DFT results

Q: What does DFT (r2SCAN) give for TiRuO<sub>4</sub> [No. 14] ((010)-plane biaxial strain: +3%)?
A: The net magnetization is 0.33 μ_B/atom.

Task: estimate the DFT (PBEsol) result for Fe<sub>3</sub>Co<sub>2</sub>Cu<sub>7</sub> [No. 115].
Answer: net magnetization 0.95 μ_B/atom

Task: estimate the DFT (r2SCAN) result for K2FeGaF7 [Imma].
Answer: net magnetization 0.00 μ_B/atom

Q: What does DFT (PBE) give for MnRuAs [No. 189] (6 GPa)?
A: The net magnetization is 1.29 μ_B/atom.
In the lab, MnRuAs (P-62m) at ambient pressure shows a saturation moment per atom of 1.32 μB (powder, saturation magnetization).

Task: estimate the TPSS result for B2 cobalt monosilicide.
Answer: net magnetization 0.33 μ_B/atom

Q: What does DFT (LDA) give for Co<sub>7</sub>Ni [No. 25]?
A: The net magnetization is 1.46 μ_B/atom.

Q: What does DFT (PBE) give for Li<sub>2</sub>MnV<sub>3</sub>O<sub>8</sub> [No. 160] (at 2 GPa, starting from the R3m structure)?
A: The net magnetization is 0.57 μ_B/atom.

Task: estimate the DFT (r2SCAN) result for rhombohedral TiBiSc2O6 [No. 155] (at p = 6 GPa).
Answer: net magnetization 0.10 μ_B/atom

Task: estimate the DFT (r2SCAN) result for NiMoO<sub>3</sub>F<sub>2</sub> [No. 63].
Answer: net magnetization 0.00 μ_B/atom

Q: What does DFT (LDA) give for MoV3Se8 [C2/m] (-1.6% biaxial strain in the (001) plane)?
A: The net magnetization is 0.20 μ_B/atom.

Q: What does DFT (PBE) give for Na<sub>2</sub>MnCl<sub>4</sub> [No. 55] (-3% uniaxial deformation along [001])?
A: The net magnetization is 0.71 μ_B/atom.

Task: estimate the SCAN result for TiCrC<sub>2</sub> [No. 123] (remark: not the ground state).
Answer: net magnetization 0.44 μ_B/atom